Calculated properties

Crystal  Space group  System  Theory  Remark  Result  expt.
scheelite ScVO$_{4}$  -  ε$_{biax}$ = +0.5% in the (001) plane  hybrid DFT (HSE06)  -  calculated band gap E$_{g}$ 4.07 eV  unstrained ScVO4 (I41/amd): optical gap = 3.49 eV (77 K, lowest band of the luminescence excitation spectrum)
AuNi$_{4}$In  No. 187  -  DFT (LDA)  doubtful: it includes the strain energy of another functional's geometry  formation energy per atom 0.09 eV atom⁻¹  -